Computed values

| Formula | Space group | Case | observed | Functional | Remark | Result |
|---|---|---|---|---|---|---|
| (10-10) TiMoN2 surface | P-3m1 | film 7.4 angstroms in thickness | - | PET-OMAD-S (machine-learned potential) | - | surface energy 2.00 J/m² |
| HfTi2N3 | P-3m1 | - | - | PBE | - | formation energy -1.71 eV per atom |
| ScInN2 | Pmmn | (010) surface, 9.1 Å film | - | HSE06 | - | calculated band gap 2.40 eV |
| BaTi2As2O | P4/mmm | neutral As vacancy, 24-atom simulation cell, with respect to the elemental phases | - | PBE | - | formation energy 2.55 eV |
| Zr2TiNbN4 | C2/m | (010) surface, 4.7 Å film | - | PBEsol | - | density of states within about 0.2 eV of the Fermi level 0.563 states/eV per atom |
| ordered Mg0.25Zn0.375Cd0.375O | Pm | - | - | RPBE | - | hole mass (harmonic mean over directions) 0.515 m_e |
| ordered Mg0.5Hg0.5I2 | P2_1/m | isolated sheet, 1 monolayer | - | PBEsol+D3(BJ) | - | electron affinity 4.21 eV |
| fluorite cadmium difluoride | Fm-3m | - | volume 13.03 Å³/atom (diffraction) | r2SCAN | - | volume 13.0 Å³ per atom |
| AlAsN2O | Cc | Sn substituting for Al, 1 in 6 | - | PBE+D3(BJ) | doubtful: it includes the strain energy of another functional's geometry | substitution energy 5.43 eV |
| B2 caesium chloride | - | neutral O interstitial defect, 32-atom supercell | - | PBEsol | - | largest shift of a host atom 0.490 Å |
| diantimony tritelluride (Sb2Te3) | R-3m | isolated sheet, N = 2 layers | - | PBE+D3(BJ) | - | cleavage energy 0.47 J/m² |
| CoPdSi2 | P21 | (001) surface, 4.7 Å film | - | MACE-MPA-0 (machine-learned potential) | - | surface energy 1.08 J/m² |
| (110) CaAl2C2 surface | P2/m | film 10.0 angstroms in thickness | - | PET-MAD-S 1.6 (machine-learned potential) | - | surface energy 0.47 J/m² |
| barium monosilicide (BaSi) | Cmcm | (001) slab, film 16.4 angstroms in thickness | - | LDA | - | surface energy 0.75 J/m² |
| CuZnS2 | Pmc2_1 | - | - | MACE-MPA-0 (machine-learned potential) | - | volume 19.2 Å³ per atom |
| Fe | - | (110) film, about 10 Å thick, with Ru for the outermost Fe | - | PBE | - | work function 5.14 eV |
| (11-20) Ge3C surface | P3m1 | film 7.2 angstroms in thickness | - | revPBE+D3(BJ) | - | ionization potential 4.34 eV |
| (110) BSbO4 surface | I4_1/amd | film 6.7 angstroms in thickness | - | LDA | - | calculated band gap 1.48 eV |
| (010) TaW2Mo surface | Cmm2 | film 9.0 angstroms in thickness | - | PBEsol | - | surface energy 3.22 J/m² |
| WAsI | Pm | - | - | rev-vdW-DF2 | - | formation energy 0.13 eV per atom |
| WSSe | R3m | isolated sheet, N = 3 layers | - | HSE06@PBE | doubtful | ionization potential 3.95 eV |
| CsMn2P2 | I4/mmm | - | ordered moment 2.94 μB (for Mn, at 3.5 K, by neutron diffraction, on a powder) | SCAN | - | density of states within about 0.2 eV of the Fermi level 0.496 states/eV per atom; spin polarisation near the Fermi level -39.52 %; largest spin moment on one atom 2.237 μB |
| VMoC | I-4m2 | (100) surface, 6.2 Å film | - | LDA | - | density of states within about 0.2 eV of the Fermi level 0.904 states/eV per atom |
| (100) Cd2ZnSSe2 surface | I-4m2 | film 8.4 angstroms in thickness | - | r2SCAN | - | electron affinity 4.05 eV |